First-principles data

compound	space group	system	functional	remark	result	observed
TiMoS3Se	P3m1	Sb substituting for S (site 3 of 3), 1 in 12	rSCAN	doubtful: it includes the strain energy of another functional's geometry	substitution energy E_sub 2.38 eV	-
rock salt CdSe	-	(001) surface plane, 17.2 Å film	PBE	doubtful	DOS near E_F (about ±0.2 eV) 0.193 states/eV per atom	-
trigonal GaAl2As3	P3m1, trigonal	(11-20) surface plane, 4.0 Å film	r²SCAN	-	ionization potential (IP) 5.78 eV	-
FeNiS2	-	nanosheet	r²SCAN	-	net spin moment 0.77 μ_B/atom	-
triclinic Li2Al2SiGe3O12	P1, triclinic	-	PBE	-	mean interatomic distance between silicon and its 4 nearest neighbouring atoms 1.651 Å	-
hexagonal ZrTi2	P6/mmm, hexagonal	-	PBEsol	-	formation enthalpy 0.03 eV per atom	-
monoclinic ordered W0.5Mo0.5Se2	C2/m, monoclinic	vanadium atom occupying a molybdenum lattice site, 1 in 4	PBE	doubtful: it includes the strain energy of another functional's geometry	substitution energy E_sub 0.05 eV	-
trigonal SnSi2	P3m1, trigonal	aluminum atom occupying a silicon lattice site (site 6 of 8), 1 in 32	PBE	-	calculated occupied-unoccupied gap 0.000 eV	-
trigonal ordered Sn0.25Ge0.75	P3m1, trigonal	neutral missing germanium atom (site 3 of 6), 32-atom cell	PBEsol	-	mean radial displacement of the defect's first coordination shell (positive outward) -0.481 Å; largest displacement of a host atom 0.496 Å	-
cubic ZnS	-	(110) surface plane, 3.8 Å film	PBE+D3(BJ)	-	E_vac − E_CBM 2.96 eV	electron affinity = 3.8 eV ((110) face, photoemission ionisation energy minus band gap)
orthorhombic SrCuO2	Cmcm, orthorhombic	barium atom occupying a strontium lattice site, 1 in 8	r²SCAN	-	DOS near E_F (about ±0.4 eV) 0.168 states/eV per atom	-
EuGe2-type BaSi2	-	(11-20) surface plane, 6.1 Å film	PBEsol	-	DOS near E_F (about ±0.2 eV) 0.534 states/eV per atom	-